Calculated properties

r²SCAN gives Ga4Te5S in Cm, monoclinic a hole effective mass (harmonic mean over directions) of 0.322 mₑ, a highest zone-center phonon frequency of the computed cell of 336.0 1/cm and a mixing enthalpy with respect to I41md Ga2S3 and I41md Ga2Te3 of -3.737 meV atom⁻¹.

revTPSS gives NbRhAl2 in P4/mmm a heat of formation of -0.7 eV/atom.

SevenNet-0 (machine-learned potential) predicts that CsZn2BO3Cl2 in R32, rhombohedral (ε_biax = -1.5% in the (0001) plane, all other strains zero) has a strain-induced change in total energy of 3.648 meV atom⁻¹ and an avg. in-plane stress (+ = tension) of -1.666 GPa.

SOGGA gives RuB in P63/mmc a lowest ω_opt(Γ) (< 0 if imaginary) of 210.8 1/cm.

LDA gives NbW3 in P4/mmm, tetragonal an aggregate compressional wave velocity VP of 5.293 km/s, a polycrystalline transverse sound velocity of 2.800 km/s and a Debye temperature ΘD from the average sound velocity of 372.2 K.

SevenNet-l3i5 (machine-learned potential) predicts that Sn4GeSi3 in R3m, rhombohedral (remark: without LO-TO splitting) has a highest optical phonon frequency at Γ of 400 1/cm.

r²SCAN gives 9R-BaRuO3 in R-3m, rhombohedral (ε_[0001] = -1.6%, uniaxial) a lowest ω_opt(Γ) (< 0 if imaginary) of 70.89 1/cm.

MS0 predicts that PdSn2 in Fm-3m, cubic (ε_[001] = +1.5%, uniaxial) has a near-Fermi-level density of states (DOS, window half-width ≈ 0.2 eV) of 0.350 states/eV per atom, an average Fermi velocity of 9.910 10⁵ m/s, a strain-induced change in total energy of 1.474 meV atom⁻¹ and a uniaxial stress (tension positive) of 1.288 GPa.

PBEsol gives Ca2PbSb2 in Immm, orthorhombic a lowest ω_opt(Γ) (< 0 if imaginary) of 53.13 1/cm.

HSE06 predicts that Cu2SiTeS2 in Cc has a calculated energy band gap of 0.3 eV.

PET-OMat-S (machine-learned potential) gives Ti2Hf3CN4 in P-6m2, hexagonal an elastic stiffness c44 of 34.58 GPa and a Poisson's ratio (Voigt–Reuss–Hill average) of 0.323.

r²SCAN gives LaTi2Zn in P4/mmm, tetragonal a heat of formation of 0.1 eV/atom.

r²SCAN predicts that Föppl-structure LiO (+1.6% biaxial strain parallel to (0001)) (remark: doubtful) has a κL,c(300 K) of 4.494 W/(m·K).

PBEsol gives In2Al2P3As in R3m, rhombohedral (+3% biaxial strain parallel to (0001)) a calculated energy band gap of 0.8 eV.

Stillinger-Weber (force field) gives Cd2Hg2ZnS5 in I-4m2, tetragonal a lowest ω_opt(Γ) (< 0 if imaginary) of 40.76 1/cm.

OFR2 gives Ca2MgTeO6 in C2/m, monoclinic a heat of formation of -2.4 eV/atom.

PET-OMat-S (machine-learned potential) predicts that Nb3Au2 in I4/mmm, tetragonal (ε_[100] = +1.5%, uniaxial) has a strain-induced change in total energy of 1.466 meV atom⁻¹ and a uniaxial stress (tension positive) of 1.730 GPa.

Experimentally, unstrained TiSe2 (P-3m1) has a volume of 21.60 Å³/atom (diffraction). LDA predicts that 1T-TiSe2 in P-3m1, trigonal (ε_[1-100] = +1.2%, uniaxial) has a mean atomic volume of 20 Å³ per atom.

BEEF-vdW predicts that Sr2AsCl in R-3m, rhombohedral has a CBM effective mass of 0.29 mₑ.

r²SCAN predicts that Ga3AlN3Sb in P3m1, trigonal (remark: without LO-TO splitting) has a highest optical phonon frequency at Γ of 742 1/cm.

r2SCAN0 predicts that Cd2Zn3S3Te2 in R3m, rhombohedral has a calculated energy band gap of 1.5 eV.

MS-PBEl gives Ti2RhPtIn2 in P-6m2, hexagonal a mean atomic volume of 17 Å³ per atom.

MS1 gives MgCdNb2S7 in C2, monoclinic a calculated energy band gap of 0.8 eV.

Measurements on Al4C3 (R-3m) find a band gap of 2.0 eV (approximate value). mBEEF gives rhombohedral Al4C3 in R-3m, rhombohedral a calculated energy band gap of 1.8 eV.